## Ga$_2$S$_2$Te [I4$_1$md], +1.2% equibiaxial strain in (001)
DFT (PBEsol) results
remark: without LO-TO splitting
highest-frequency Γ mode without LO–TO splitting: 373 1/cm

## MoAl$_2$O$_6$ [P4$_2$/mnm]
CHGNet 0.3.0 (machine-learned potential) results
lowest q = 0 optical phonon frequency ν$_{opt}$ (minus sign if imaginary): 94.37 1/cm

## rock-salt ZrC [Fm-3m], at 15 GPa
DFT (PBEsol) results
N(E) within ~0.2 eV of E$_F$: 0.148 states/eV per atom
unscreened plasma energy averaged over polarisation directions: 3.329 eV
orientation-averaged ρλ product: 28.96 10⁻¹⁶ Ω m²

## In2SeS [P-6m2]
vdW-DF-C09 results
hole conductivity effective mass (directional harmonic mean): 0.144 mₑ
G$_{Hill}$: 16.96 GPa
VRH-averaged elastic modulus E: 43.83 GPa
Voigt-Reuss-Hill Poisson ratio ν$_{VRH}$: 0.292

## Cd$_6$HfCa [P4/mmm], uniaxial strain ε = -0.8% along [100]
DFT (PBEsol) results
N(E) within ~0.2 eV of E$_F$: 0.578 states/eV per atom
strain energy: 0.561 meV/atom
axial stress under uniaxial loading (tensile positive): -0.821 GPa

## Sn$_2$CGe [P3m1]
MACE-MPA-0 (machine-learned potential) results
lowest q = 0 optical phonon frequency ν$_{opt}$ (minus sign if imaginary): 21.83 1/cm

## digold trioxide [Fdd2], uniaxial strain ε = +0.8% along [001]
DFT (PBEsol) results
longest Au bond length in the first coordination shell: 2.063 angstrom
average Poisson strain: -0.214 %

## TiSnSr$_2$O$_6$ [I4/m], -1.5% equibiaxial strain in (100)
DFT (LDA) results
strain energy: 6.457 meV/atom
average in-plane normal stress (+ tensile, − compressive): -5.775 GPa

## simple cubic elemental antimony, at a pressure of 1.5 GPa
AM05 results
N(E$_F$): 0.450 states/eV per atom
average electron speed at the Fermi level: 16.66 10⁵ m/s

## MgZnO2 [P3m1]
r2SCAN+D4 results
atomic volume: 12 Å³/atom

## Mo$_3$WS$_8$ [Pmm2]
r2SCAN+rVV10 results
lattice constant a: 3.174 angstrom
b-axis lattice constant: 12.43 angstrom
c-axis length: 5.499 angstrom
mass per unit volume: 5.575 g/cm3
average nearest-neighbor distance: 2.404 angstrom
shortest Mo–neighbor distance in the first coordination shell: 2.404 angstrom

## AlGaTa$_2$ [Cmmm]
DFT (LDA) results
enthalpy of formation: -0.2 eV/atom

## PtCo$_2$Fe [Cm]
DFT (PBEsol) results
theoretical energy gap: 0.0 eV

## WHfIr2O8 [Pmmm], on the lattice of WRuIr2O8
TPSS results
N(E) within ~0.4 eV of E$_F$: 0.388 states/eV per atom

## CdSnTeSe [C2]
DFT (PBE) results
bulk elastic modulus: 33 GPa

## high quartz (silicon dioxide), uniaxial strain ε = +1.5% along [1$\bar{1}$00]
PBE0@PBE results
theoretical E$_g$^dir: 8.503 eV
observed: unstrained SiO2 (P42/mnm): optical gap = 8.75 eV (single crystal, 290 K, optical absorption threshold)